DFT results

MoTa2V3C3 in P3m1, no. 156 by optPBE-vdW -> density of states within about 0.2 eV of the Fermi level 0.472 states/eV per atom
InGa2P3 in I-4m2, at 8 GPa by GAM (remark: without LO-TO splitting) -> highest zone-center phonon frequency 394 cm-1
WZrS2Se2 in P3m1 by r2SCAN+D3(BJ) (remark: without LO-TO splitting) -> highest zone-center phonon frequency 391 cm-1
InTe (indium monotelluride) in R3m, no. 160, (0001) biaxial strain, ε = -1.5% by rev-vdW-DF2 -> volume 35.4 Å³/atom; vs measured: unstrained InTe (Fm-3m): volume = 29.22 Å³/atom (diffraction)
TaVC2 in P4/mmm by r²SCAN -> density 10.44 g/cm³, mean distance to the nearest neighbour 2.162 Å, mean distance from Ta to its 6 nearest neighbours 2.167 Å, mean distance from V to its 6 nearest neighbours 2.167 Å
Mo3PtGeSi3 in P4mm, no. 99, at the lattice parameters of Ru3PtGeSi3 by PBEsol -> calculated band gap 0.00 eV
Hf4AlC2As in P-6m2, no. 187 by PBEsol (remark: without LO-TO splitting) -> highest zone-center phonon frequency 588 cm-1
MgCdAg2Sc2Te6 in P1, no. 1 by PBEsol -> mean distance from Cd to its 4 nearest neighbours 2.818 Å
BaHfV2O8 in P-3m1, no. 164, (10-10) biaxial strain, ε = -1% by HSE06+BSE -> binding energy of the lowest direct exciton 1.311 eV, energy of the lowest bright exciton 3.740 eV, refractive index at 589 nm with excitons 2.050
CaAgP in P6_3/mmc, no. 194 by r²SCAN -> lattice constant a 4.323 Å, lattice constant c 7.727 Å, density 4.752 g/cm³, mean distance to the nearest neighbour 2.716 Å, mean distance from Ag to its 3 nearest neighbours 2.496 Å
Lu3ScC2Cl4 in Pm, no. 6 by rVV10 (remark: doubtful: it relaxed to a cell whose proportions differ from the given one's by over 8%) -> hole mass (harmonic mean over directions) 0.908 m_e, shear modulus (Hill average) 27.64 GPa, Young's modulus (Hill average) 69.30 GPa, highest zone-centre vibration of the computed cell 550.9 cm⁻¹, energy of mixing from Lu2CCl2 and Sc2CCl2 in the R-3m structure 6.112 meV/atom, Poisson's ratio (Hill average) 0.254
Sn2Si2Ge3C in Cmm2, no. 35 by PBEsol+D3 -> volume 21.0 Å³/atom
rhombohedral indium monoselenide, uniaxial strain ∥ [1-100]: +1.5% by r2SCAN+D3(BJ) -> volume 29.8 Å³/atom
Rb3Cr3Te5S in Cm, no. 8 by PBEsol -> formation energy -0.53 eV/atom
MgZrCu4 in F-43m, no. 216 by HSE06 (remark: doubtful: it includes the strain energy of another functional's geometry) -> formation energy -0.11 eV/atom
Ba2CaNbSe6 in C2/m by r2SCAN-L (remark: doubtful: it includes the strain energy of another functional's geometry) -> formation energy -1.54 eV/atom
Al4SeS3Cl4 in P3m1, no. 156 by B3LYP -> calculated band gap 5.36 eV
NaAg4Cl5 in I4/mmm, no. 139, uniaxial strain ∥ [001]: +0.75% by r²SCAN -> volume 21.5 Å³/atom
Cd3Hg2S4Te in Imm2 by r²SCAN -> volume 27.4 Å³/atom
Pt5SnSb in P4/mmm, no. 123 by PET-OMat-S (machine-learned potential) (remark: without LO-TO splitting) -> highest zone-center phonon frequency 193 cm-1
CoIrAg in I4mm by TPSS -> density of states within about 0.2 eV of the Fermi level 1.048 states/eV per atom, mean Fermi velocity 3.052 10⁵ m/s, spin polarisation near the Fermi level -12.33 %, largest spin moment on one atom 1.714 μB
ordered Hf0.75Zr0.25 in Cmmm, no. 65 by HSEsol -> calculated band gap 0.00 eV
HfTiZrSn in P4mm by PBEsol (remark: doubtful: the cell is unstable against strain in DFT) -> elastic constant C11 95.72 GPa, elastic constant C12 139.9 GPa, elastic constant C13 89.32 GPa, elastic constant C33 164.4 GPa, elastic constant C44 67.30 GPa
Sr3Mg2Cu2As4 in P-3m1, no. 164 by r²SCAN (remark: without LO-TO splitting) -> highest zone-center phonon frequency 290 cm-1
MgSiPAs in I2_12_12_1, no. 24 by r²SCAN -> volume 22.1 Å³/atom
Ga2SSe2 in Imm2, no. 44 by PBEsol -> long-wavelength refractive index (mean over directions) 2.739
CuGePS in R3m, no. 160 by HSEsol -> volume 18.3 Å³/atom
ordered AlP0.875As0.125 in P3m1, no. 156 by rMS-RPBEl (remark: doubtful: it includes the strain energy of another functional's geometry) -> formation energy -0.64 eV/atom
CaCuO2 in P4/mmm, no. 123 by RPA@r2SCAN -> formation energy -1.95 eV/atom
Ti2W2CN in Imm2, no. 44 by PBEsol -> longitudinal speed of sound in a polycrystal 5.888 km/s, transverse speed of sound in a polycrystal 3.058 km/s, elastic Debye temperature 443.8 K
Si2Te3 in R-3m, on the lattice of Ge2Te3 by r2SCAN+rVV10 -> density of states within about 0.2 eV of the Fermi level 0.431 states/eV per atom
Li2NbSbO6 in R-3, no. 148 by r2SCAN+D3(BJ)-ATM -> calculated band gap 3.45 eV